LiPd2Pb (Fm-3m): theory against experiment

Lattice constant a. Calculations give 6.381 Å with PBEsol and 6.434 Å with r2SCAN. Measurements give 6.38 Å (cubic, X-ray diffraction) and 6.384 Å (diffraction).

Volume. Calculations give 17.74 Å³/atom with optB88-vdW, 16.17 Å³/atom with AM05, 16.7 Å³/atom with rSCAN, 16.63 Å³/atom with r2SCAN, 17.13 Å³/atom with PBE, 16.24 Å³/atom with PBEsol and 16.29 Å³/atom with PET-OMAD-S (machine-learned potential). In the lab it is 16.26 Å³/atom (diffraction).